DFT results

Calculations on TiTaCN (Pmn2_1) with GGA-PBEsol yield a lowest zone-centre optic mode frequency (negative when imaginary) of 138.6 cm⁻¹, a total EPC strength λ of 0.355 and an electronic MFP λ_e (T = 300 K) of 7.286 nm.

With BEEF-vdW, we obtain for In2GaAlAs4 (P3m1) (on the lattice of In2GaAlP4) a computed minimum direct band gap of 0.216 eV.

Calculations on InAl2NAs2 (Cm) (at 12 GPa) with r²SCAN yield a cell length a of 12.31 Å, a unit cell dimension b of 3.610 Å, a c-axis length of 5.088 Å, a mass density of 5.298 g/cm³, an average nearest-neighbor distance ⟨d_NN⟩ of 2.087 Å and a shortest center-to-vertex distance in the N coordination polyhedron of 1.846 Å.

With HSE06+BSE, we obtain for BaCO3 (R3m) (-0.5% biaxial strain in the (0001) plane) a binding energy of the first direct exciton of 2.091 eV and a refractive index at 589 nm including excitonic effects of 1.784. In experiments on unstrained BaCO3 (Pnma), the refractive index is 1.6 (pigment).

Calculations on ZnHg2Cd2S5 (R3m) with GGA-PBEsol yield a bulk elastic modulus of 63 GPa.

With PET-MAD-S 1.6 (machine-learned potential), we obtain for Cd3MgSe2Te2 (Amm2) a formation energy of -0.81 eV per atom.

Calculations on MoO2 (Fm-3m) with SOGGA yield a computed energy gap of 0.19 eV.

With r²SCAN, we obtain for 15R-ZnS (R3m) (+1.6% biaxial strain in the (0001) plane, other dimensions held) (remark: without LO-TO splitting) an ω_max(Γ) of 330 cm⁻¹. In the lab, unstrained ZnS (F-43m) shows a highest zone-centre phonon of 276.9 cm⁻¹ (inelastic neutron scattering at room temperature).